DFT results

Rh2Ag3LiO6 [C2/m] / PBE / lattice parameter along the a axis: 5.298 Å / unit-cell edge length b: 9.163 Å / unit-cell edge length c: 6.536 Å / density: 6.878 g/cm³ / nearest-neighbor distance averaged over all atoms: 2.040 Å / interaxial angle β in the conventional cell: 105.8 degrees
ZnB2CSi [Pmn21], under an applied pressure of 4.5 GPa / PBEsol / lattice parameter along the a axis: 2.845 Å / unit-cell edge length b: 10.32 Å / unit-cell edge length c: 3.873 Å / density: 3.711 g/cm³ / nearest-neighbor distance averaged over all atoms: 1.834 Å / shortest B nearest-neighbour distance: 1.585 Å
aluminum orthotantalate [Cmc21] / PBEsol / lattice parameter along the a axis: 3.618 Å / unit-cell edge length b: 15.94 Å / unit-cell edge length c: 4.933 Å / density: 6.351 g/cm³ / nearest-neighbor distance averaged over all atoms: 1.838 Å / shortest Ta nearest-neighbour distance: 1.817 Å; vs expt.: AlTaO4 (alumotantite, Pbcn): density 7.47 g/cm³
CsY2CAs [P4mm], +0.5% biaxial strain in the (001) plane / PBE / lattice parameter along the a axis: 4.820 Å / unit-cell edge length c: 7.601 Å / density: 3.739 g/cm³ / nearest-neighbor distance averaged over all atoms: 2.747 Å / shortest Cs nearest-neighbour distance: 3.438 Å / largest Cs–ligand distance in the first coordination shell: 3.438 Å
InCuAg [I4mm], under uniaxial strain of +1% in the [001] direction / r²SCAN / lattice parameter along the a axis: 3.264 Å / unit-cell edge length c: 9.506 Å / density: 9.387 g/cm³ / nearest-neighbor distance averaged over all atoms: 2.729 Å / shortest In nearest-neighbour distance: 2.771 Å / largest In–ligand distance in the first coordination shell: 3.264 Å
Al2YScO6 [P-3m1], (11-20) plane strained biaxially by -0.8% / PBEsol / lattice parameter along the a axis: 3.317 Å / unit-cell edge length c: 11.36 Å / density: 4.319 g/cm³ / nearest-neighbor distance averaged over all atoms: 1.912 Å / shortest O nearest-neighbour distance: 1.822 Å / largest O–ligand distance in the first coordination shell: 1.927 Å
AgNaCl2 [P-3m1], (0001) plane strained biaxially by -0.75% / PBEsol / lattice parameter along the a axis: 3.905 Å / unit-cell edge length c: 18.98 Å / density: 4.010 g/cm³ / nearest-neighbor distance averaged over all atoms: 2.749 Å / shortest Cl nearest-neighbour distance: 2.724 Å / largest Cl–ligand distance in the first coordination shell: 2.785 Å
Ba3NiGaO6 [R-3c] / PBE+U / lattice parameter along the a axis: 10.20 Å / unit-cell edge length c: 11.03 Å
YLaTe6, isolated sheet / PBEsol / lattice parameter along the a axis: 4.320 Å / nearest-neighbor distance averaged over all atoms: 3.123 Å / separation of the outermost nuclei along the surface normal: 9.233 Å / shortest Y nearest-neighbour distance: 3.180 Å / largest Y–ligand distance in the first coordination shell: 3.279 Å
W3N8 [Cmmm], (100) plane strained biaxially by -1% / PBE / lattice parameter along the a axis: 6.703 Å / unit-cell edge length b: 10.30 Å / unit-cell edge length c: 3.864 Å / density: 8.258 g/cm³ / nearest-neighbor distance averaged over all atoms: 1.955 Å / shortest W nearest-neighbour distance: 1.932 Å
monostrontium ruthenate [I4/mcm], (001) plane strained biaxially by +1% / PBEsol / lattice parameter along the a axis: 5.536 Å / unit-cell edge length c: 7.839 Å / density: 6.543 g/cm³ / nearest-neighbor distance averaged over all atoms: 2.086 Å / shortest O nearest-neighbour distance: 1.960 Å / largest O–ligand distance in the first coordination shell: 1.988 Å; vs expt.: unstrained SrRuO3 (orthorhombic, Pnma): density 6.484 g/cm³
Sn2Cu3Ag3 [Pm], under uniaxial strain of +2% in the [100] direction / PBE / lattice parameter along the a axis: 5.043 Å / unit-cell edge length b: 4.492 Å / unit-cell edge length c: 6.085 Å / density: 9.059 g/cm³ / nearest-neighbor distance averaged over all atoms: 2.736 Å / shortest Ag nearest-neighbour distance: 2.738 Å
W3Ti [C2/m] / r²SCAN / lattice parameter along the a axis: 9.532 Å / unit-cell edge length b: 4.468 Å / unit-cell edge length c: 6.346 Å / density: 15.63 g/cm³ / nearest-neighbor distance averaged over all atoms: 2.714 Å / interaxial angle β in the conventional cell: 109.5 degrees
GaInS2, isolated sheet / PBE / lattice parameter along the a axis: 3.749 Å / unit-cell edge length b: 6.535 Å / nearest-neighbor distance averaged over all atoms: 2.396 Å / separation of the outermost nuclei along the surface normal: 4.983 Å / largest Ga–ligand distance in the first coordination shell: 2.657 Å
Co3FeB4 [Pm], under uniaxial strain of +1% in the [001] direction / PBE / lattice parameter along the a axis: 3.931 Å / unit-cell edge length b: 3.023 Å / unit-cell edge length c: 5.265 Å / density: 7.322 g/cm³ / nearest-neighbor distance averaged over all atoms: 1.959 Å / shortest B nearest-neighbour distance: 1.822 Å
TlAuTe2 [I-4m2], (001) plane strained biaxially by -1.5% / PBEsol / lattice parameter along the a axis: 3.696 Å / unit-cell edge length c: 16.50 Å / density: 9.671 g/cm³ / nearest-neighbor distance averaged over all atoms: 2.862 Å / shortest Au nearest-neighbour distance: 2.681 Å / largest Au–ligand distance in the first coordination shell: 2.681 Å
RbZn4As3 [P4/mmm] / PBEsol / lattice parameter along the a axis: 4.123 Å / unit-cell edge length c: 10.27 Å / density: 5.440 g/cm³ / nearest-neighbor distance averaged over all atoms: 2.644 Å; vs expt.: a = 4.171, c = 10.355 Å (200 K, diffraction)
barium indium niobate [P4/mmm], under an applied pressure of 6 GPa / PBE / lattice parameter along the a axis: 4.120 Å / unit-cell edge length c: 8.368 Å / density: 6.760 g/cm³ / nearest-neighbor distance averaged over all atoms: 2.174 Å / shortest In nearest-neighbour distance: 2.060 Å / largest In–ligand distance in the first coordination shell: 2.263 Å
FeRbS2O8 [P-3m1] / PBE+U / lattice parameter along the a axis: 5.180 Å / unit-cell edge length c: 8.260 Å
CoTa2C2 [P4/mnc] / PBE / lattice parameter along the a axis: 5.798 Å / unit-cell edge length c: 6.304 Å
GdO [R3m] / PBEsol / lattice parameter along the a axis: 3.753 Å / unit-cell edge length c: 9.218 Å / density: 7.677 g/cm³ / nearest-neighbor distance averaged over all atoms: 2.296 Å
PbSnI6 [R3] / PBE+D3(BJ) / lattice parameter along the a axis: 7.557 Å / unit-cell edge length c: 19.78 Å / density: 5.537 g/cm³ / nearest-neighbor distance averaged over all atoms: 2.949 Å
In5P2As3 [Imm2], (010) plane strained biaxially by -0.75% / r²SCAN / lattice parameter along the a axis: 4.231 Å / unit-cell edge length b: 21.43 Å / unit-cell edge length c: 5.975 Å / density: 5.277 g/cm³ / nearest-neighbor distance averaged over all atoms: 2.583 Å / shortest In nearest-neighbour distance: 2.559 Å
Nb2CN [R-3m], -1% biaxial strain in the (10-10) plane / PBEsol / lattice parameter along the a axis: 3.134 Å / unit-cell edge length c: 15.19 Å / density: 8.237 g/cm³ / nearest-neighbor distance averaged over all atoms: 2.175 Å / shortest C nearest-neighbour distance: 2.152 Å / largest C–ligand distance in the first coordination shell: 2.163 Å
BiSbGa2Te6 [Pm], under uniaxial strain of -0.75% in the [010] direction / PBE+D3(BJ) / lattice parameter along the a axis: 7.277 Å / unit-cell edge length b: 4.083 Å / unit-cell edge length c: 10.04 Å / density: 7.069 g/cm³ / nearest-neighbor distance averaged over all atoms: 2.881 Å / shortest Te nearest-neighbour distance: 2.779 Å
WMo2CrN4 [P3m1], -1.5% uniaxial strain along [0001] / PBEsol / lattice parameter along the a axis: 2.804 Å / unit-cell edge length c: 10.96 Å / density: 10.76 g/cm³ / nearest-neighbor distance averaged over all atoms: 2.094 Å / shortest Cr nearest-neighbour distance: 2.028 Å / largest Cr–ligand distance in the first coordination shell: 2.047 Å
PbHgMn [P-43m] / PBE / lattice parameter along the a axis: 6.653 Å
CsRbPtI6 [F-43m] / r²SCAN / lattice parameter along the a axis: 11.47 Å / density: 5.169 g/cm³ / nearest-neighbor distance averaged over all atoms: 3.000 Å / shortest Pt nearest-neighbour distance: 2.697 Å / largest Pt–ligand distance in the first coordination shell: 2.697 Å
Nb3Hf [P2/m] / PBEsol / lattice parameter along the a axis: 2.921 Å / unit-cell edge length b: 4.617 Å / unit-cell edge length c: 5.534 Å / density: 10.35 g/cm³ / nearest-neighbor distance averaged over all atoms: 2.818 Å / interaxial angle β in the conventional cell: 100.6 degrees
BaCaCu2O4 [Amm2], at 8 GPa / PBE / lattice parameter along the a axis: 3.932 Å / unit-cell edge length b: 3.532 Å / unit-cell edge length c: 16.16 Å / density: 5.452 g/cm³ / nearest-neighbor distance averaged over all atoms: 2.039 Å / shortest Ca nearest-neighbour distance: 2.399 Å
Pb5STe4 [I4/mmm], at 1.5 GPa / PBEsol / lattice parameter along the a axis: 4.450 Å / unit-cell edge length c: 31.34 Å / density: 8.447 g/cm³ / nearest-neighbor distance averaged over all atoms: 3.074 Å / shortest Pb nearest-neighbour distance: 2.903 Å / largest Pb–ligand distance in the first coordination shell: 3.257 Å
Co3Pd2Ni2 [R3m], +0.8% biaxial strain in the (0001) plane / PBE / lattice parameter along the a axis: 2.637 Å / unit-cell edge length c: 43.63 Å / density: 9.617 g/cm³ / nearest-neighbor distance averaged over all atoms: 2.538 Å / shortest Pd nearest-neighbour distance: 2.637 Å / largest Pd–ligand distance in the first coordination shell: 2.663 Å